Calculations on the (11-20) surface of La2FeAlO6 [R-3] (11.1 Å film) with HSEsol (remark: not the ground state) yield a magnetic moment per atom of 0.50 μB/atom.

Calculations on Fe₆Sn₃SiGe₂ [P3m1] with RPBE yield a magnetic moment per atom of 0.75 μB/atom.

Calculations on hexagonal close-packed nickel with GGA-PBEsol yield a magnetic moment per atom of 0.62 μB/atom. Measurements on Ni (Fm-3m) find a saturation moment per atom of 0.6 μB (bulk value).

Calculations on the (11-20) surface of RuCoNi [P3m1] (3.9 Å film) with GGA-PBE yield a magnetic moment per atom of 0.93 μB/atom.

With r²SCAN, we obtain for the (100) surface of CoPd [Pmmn] (7.9 Å film) a magnetic moment per atom of 1.18 μB/atom.

With optB86b-vdW, we obtain for alpha-titanium trichloride [R3̄] a magnetic moment per atom of 0.25 μB/atom.

Calculations on B20 MnSi [P213] with LDA yield a magnetic moment per atom of 0.49 μB/atom. When it is measured, the saturation moment per atom is 0.2 μB (cubic B20, single crystal, SQUID magnetometry).

With GGA-PBEsol, we obtain for Fe₄Pt₄Ni₃Pd [P1] a magnetic moment per atom of 1.28 μB/atom.

With r²SCAN, we obtain for FeB [I41/amd] a magnetic moment per atom of 0.77 μB/atom. Measurements on FeB (FeB type, Pnma) find a saturation moment per atom of 0.56 μB (bulk magnetic measurements).

With r2SCAN+rVV10, we obtain for a sheet of Ca₂FeO₃Cl [P4/nmm] (number of layers: 1) a magnetic moment per atom of 0.67 μB/atom.

Calculations on a (112̄0) slab of CoCu [P6̄m2] (8.6 Å thick film) with LDA yield a magnetic moment per atom of 0.77 μB/atom.

With revPBE, we obtain for a sheet of vanadium(III) chloride [R3̄] (number of layers: 1) a magnetic moment per atom of 0.50 μB/atom.

Calculations on a (100) film of MnFeB₂ (about 7 Å thick, orientation given in the ordered crystal's axes, with vanadium in place of the outermost iron) with r²SCAN yield a magnetic moment per atom of 0.98 μB/atom.

Calculations on a (100) slab of CeCu₂Ge₂ [I4/mmm] (6.2 Å thick film) with GGA-PBEsol yield a magnetic moment per atom of 0.18 μB/atom.

With HSE, we obtain for ordered Hf₀.₅Zr₀.₂₅Ti₀.₂₅Cl₃ [P3̄1m] (remark: doubtful: the k-mesh, or the interpolation on it, may be too coarse) a magnetic moment per atom of 0.06 μB/atom.

Calculations on CrGaS₂Br₂ [Pmm2] with GGA-PBE yield a magnetic moment per atom of 0.50 μB/atom.

Calculations on a (101) film of MnFe (about 8 Å thick ({111} on the underlying cubic axes), with Pt for the outermost Mn) with PW91 (remark: doubtful: the cells may be in different spin or electronic states, so their differences needn't come from the stated change) yield a magnetic moment per atom of 0.54 μB/atom.

With HSE03, we obtain for sodium chromium disulfide [P3̄m1] a magnetic moment per atom of 0.75 μB/atom.

With GGA-PBE, we obtain for a (001) slab of Fe₃Ni₂ [C2/m] (11.0 Å thick film) a magnetic moment per atom of 1.87 μB/atom.

With GGA-PBE, we obtain for a (100) slab of B31 manganese phosphide (5.2 Å thick film) a magnetic moment per atom of 1.23 μB/atom.

Calculations on CoMnAs2 [Pmn21] with LDA yield a magnetic moment per atom of 0.29 μB/atom.

With GGA-PBE, we obtain for B2 CoFe [Pm-3m] a magnetic moment per atom of 2.26 μB/atom. As measured, it has a saturation moment per atom of 2.42 μB (ordered alloy).

With GGA-PBE, we obtain for a (100) slab of CaCo₂P₂ [I4/mmm] (3.9 Å thick film) a magnetic moment per atom of 0.00 μB/atom.

Calculations on the (10-10) surface of PdNi [R-3m] (3.9 Å film) with GGA-PBE yield a magnetic moment per atom of 0.57 μB/atom.

With PW91, we obtain for Co [Fm-3m] a magnetic moment per atom of 1.61 μB/atom. Measurements on Co (Fm-3m) find a saturation moment per atom of 1.7 μB (fcc, bulk phase value).

Calculations on HfMn₃Fe₃Si₅Ge [P1] with GGA-PBEsol (remark: not the ground state) yield a magnetic moment per atom of 0.65 μB/atom.

Calculations on CrGe₂Se₃ [Immm] with GGA-PBEsol yield a magnetic moment per atom of 0.67 μB/atom.

With GGA-PBEsol, we obtain for Al₃FeCo₂Ni₂ [I4mm] a magnetic moment per atom of 0.62 μB/atom.

With PBE+D3(BJ), we obtain for a sheet of O1-cobalt dioxide (3-layer-thick film) a magnetic moment per atom of 0.32 μB/atom.

With r²SCAN, we obtain for a (001) film of trititanium pentoxide (t ≈ 10 Å, outermost Ti atoms replaced with V) a magnetic moment per atom of 0.38 μB/atom.

Calculations on a (10-10) film of Pd (about 14 Å thick, with Ru for the outermost Pd) with r²SCAN yield a magnetic moment per atom of 0.79 μB/atom.

Calculations on a (112̄0) slab of CoPdNi [P3m1] (7.8 Å thick film) with GGA-PBEsol yield a magnetic moment per atom of 0.96 μB/atom.